DFT results

Formula & Space group & System & Theory & Remark & Result & experimental value \\
\hline
Ti2Pd3 & Cmcm & - & linear response in r2SCAN & - & electron-phonon coupling λ 0.41 & - \\
Mg2Rh3P & P4_132 & - & r2SCAN meta-GGA & - & net magnetic moment 0.00 μB per atom & - \\
zinc orthosilicate phase II & - & - & Boltzmann equation in r2SCAN & - & share of the lattice thermal conductivity that is tunnelling between modes at 300 K by the Boltzmann equation in r2SCAN 2.49 %; ratio of the best direction's lattice thermal conductivity to the worst's at 300 K by the Boltzmann equation in r2SCAN 1.08; lattice thermal conductivity in its worst direction at 300 K by the Boltzmann equation in r2SCAN 10.36 W/(m K); mean width of the phonons, as a share of their frequency, at 300 K by the Boltzmann equation in r2SCAN 1.32 %; mean lattice thermal conductivity in r2SCAN at 300 K 10.64 W/(m K) & - \\
CaGa6Te10 & C2 & (010) surface & r2SCAN+rVV10 & - & surface energy 0.45 J/m² & - \\
SnMoO2 & C2/m & - & r2SCANh & - & volume 14.6 Å³ per atom & - \\
TbScTe & P4/nmm & (0 0 1) surface plane & r2SCAN+rVV10 & - & work function 2.77 eV & - \\
Mn6FeCo5 & Immm & - & r2SCAN, with independent particles & - & film's extinction coefficient k at 193 nm 1.92; film's refractive index n at 193 nm 1.01; thickness for an optical density of 3 at 193 nm 59 nm & - \\
RbCrV2O7 & P2_1/c & temperature: 300 & r2SCAN+U & without scattering by spins & lattice thermal conductivity in its best direction at 300 K by the Boltzmann equation in r2SCAN+U 1.89 W/(m K); mean lattice thermal conductivity with one isotope of each element at 300 K by the Boltzmann equation in r2SCAN+U 1.58 W/(m K); lattice thermal conductivity along a at 300 K by the Boltzmann equation in r2SCAN+U 1.41 W/(m K); lattice thermal conductivity along b at 300 K by the Boltzmann equation in r2SCAN+U 1.46 W/(m K); lattice thermal conductivity along c at 300 K by the Boltzmann equation in r2SCAN+U 1.89 W/(m K) & - \\
Sr2NiWO6 & I4/m & start: r²SCAN & G₀W₀@r2SCAN & - & band gap by G0W0 from r2SCAN 3.76 eV; least direct gap within one spin by G0W0 from r2SCAN 3.84 eV; splitting of the conduction edge between the spins by G0W0 from r2SCAN 0.00 eV; splitting of the valence edge between the spins by G0W0 from r2SCAN 0.00 eV & optical gap 3.17 eV (from a Tauc plot for direct transitions, at room temperature, by diffuse reflectance, on a powder) \\
ThSbSe & P4/nmm & - & r2SCAN+rVV10 & with spin-orbit coupling & energy above competing phases 32 meV/atom & - \\
Hf6PtSb2 & P-62m & - & Ziman's formula (on r2SCAN's electron-phonon coupling, with PBEsol's spin-orbit correction) & - & rise of the phonon-limited resistivity with temperature at 300 K in r2SCAN, with any correction for spin-orbit coupling 0.347 % per K & - \\
Cu5O2(PO4)2 & P-1 & temperature: 300, mass of: P, mass: 74.9 & Boltzmann equation in r2SCAN+U, with P's mass set to 74.9 & without scattering by spins & mean lattice thermal conductivity at 300 K by the Boltzmann equation in r2SCAN+U, with one element's mass changed 1.63 W/(m K); lattice thermal conductivity in its best direction at 300 K by the Boltzmann equation in r2SCAN+U, with one element's mass changed 2.19 W/(m K); lattice thermal conductivity in its worst direction at 300 K by the Boltzmann equation in r2SCAN+U, with one element's mass changed 0.99 W/(m K); ratio of the best direction's lattice thermal conductivity to the worst's at 300 K by the Boltzmann equation in r2SCAN+U, with one element's mass changed 2.20; mean lattice thermal conductivity with one isotope of each element at 300 K by the Boltzmann equation in r2SCAN+U, with one element's mass changed 1.63 W/(m K); lattice thermal conductivity along a at 300 K by the Boltzmann equation in r2SCAN+U, with one element's mass changed 1.80 W/(m K) & - \\